{"compound": "Zr2Ti3GaSn3", "space_group": "P6_3/mcm", "method": "DFT (r2SCAN)", "volume per atom [Å³ per atom]": 20}
{"compound": "LuAuO2", "space_group": "P6_3/mmc", "method": "r2SCAN+rVV10", "volume per atom [Å³ per atom]": 15}
{"compound": "NiPtZn2", "space_group": "Pbcm", "system": "ISPIN = 1", "method": "r2SCAN+rVV10", "volume per atom [Å³ per atom]": 13}
{"compound": "Rb2LiWBr6", "space_group": "P-6m2", "method": "DFT (r2SCAN)", "volume per atom [Å³ per atom]": 31}
{"compound": "Zr4TiRu6As6", "space_group": "Im-3m", "method": "DFT-PBE", "volume per atom [Å³ per atom]": 16}
{"compound": "Se", "space_group": "I41/acd", "method": "DFT-PBE", "volume per atom [Å³ per atom]": 51, "expt.": "Se (P21/c): volume = 29.25 Å³/atom (150 K, diffraction)"}
{"compound": "CaAuSb", "space_group": "F-43m", "method": "DFT (r2SCAN)", "volume per atom [Å³ per atom]": 26, "expt.": "CaAuSb (P63/mmc): volume = 23.85 Å³/atom (diffraction)"}
{"compound": "NaTmF4", "space_group": "Pmn2_1", "method": "DFT (r2SCAN)", "volume per atom [Å³ per atom]": 12}
{"compound": "SrAlSn", "space_group": "P6_3/mmc", "method": "DFT (r2SCAN)", "volume per atom [Å³ per atom]": 29}
{"compound": "monoclinic Sr2MnMoO6", "method": "r2SCAN+U", "volume per atom [Å³ per atom]": 13, "expt.": "volume = 12.81 Å³/atom (diffraction)"}
{"compound": "Mg2NiGa", "space_group": "F-43m", "method": "DFT (r2SCAN)", "volume per atom [Å³ per atom]": 15}
{"compound": "Fr2GeH6", "space_group": "P6_3mc", "method": "DFT (r2SCAN)", "volume per atom [Å³ per atom]": 23}
{"compound": "Rb2K4O3", "space_group": "C2/m", "method": "DFT (r2SCAN)", "volume per atom [Å³ per atom]": 23}
{"compound": "CHONS", "space_group": "P-1", "method": "r2SCAN+D4", "volume per atom [Å³ per atom]": 13}
{"compound": "Mn4CrS5", "space_group": "I-4", "method": "r2SCAN+rVV10", "volume per atom [Å³ per atom]": 21}
{"compound": "MnP-type NiSi", "space_group": "Pnma", "method": "DFT-PBE", "volume per atom [Å³ per atom]": 12, "expt.": "volume = 12.09 Å³/atom (diffraction)"}
{"compound": "LiHgAlCl4", "space_group": "I-4", "method": "HSEsol", "volume per atom [Å³ per atom]": 33}
{"compound": "LaI2", "space_group": "R-3m", "method": "r2SCAN+rVV10", "volume per atom [Å³ per atom]": 40, "expt.": "LaI2 (I4/mmm): volume = 35.81 Å³/atom (diffraction)"}
{"compound": "Cs2Ag2TiTe4", "space_group": "P42/mcm", "method": "DFT-PBE", "volume per atom [Å³ per atom]": 37}
{"compound": "Cs2C7N10", "space_group": "P1", "method": "DFT (r2SCAN)", "volume per atom [Å³ per atom]": 18}
{"compound": "rhombohedral Cr2S3", "method": "r2SCAN+rVV10", "volume per atom [Å³ per atom]": 17}
{"compound": "Heusler Co2NbAl", "space_group": "Fm-3m", "method": "DFT (r2SCAN)", "volume per atom [Å³ per atom]": 13}
{"compound": "BaCoS2", "space_group": "Cmcm", "method": "DFT (r2SCAN)", "volume per atom [Å³ per atom]": 24, "expt.": "BaCoS2 (Cmme): volume = 23.37 Å³/atom (diffraction)"}
{"compound": "RbKNa4As2", "space_group": "R-3m", "method": "DFT (r2SCAN)", "volume per atom [Å³ per atom]": 25}